First-principles data

When orthorhombic Li2Tl (Cmcm, no. 63) is calculated with r²SCAN, the volume is 18.9 Å^3/atom.
When tetragonal PrRu2Ge2 (I4/mmm, no. 139) is calculated with r²SCAN, the volume is 18.5 Å^3/atom.
We ran r²SCAN on orthorhombic Cd2ZnS3 (Imm2, no. 44) and found that its volume is 23.3 Å^3/atom.
When orthorhombic strontium zirconium oxide (Pnma, no. 62) is calculated with r²SCAN, the volume is 13.9 Å^3/atom. As measured, it has a volume of 13.79 Å³/atom (diffraction).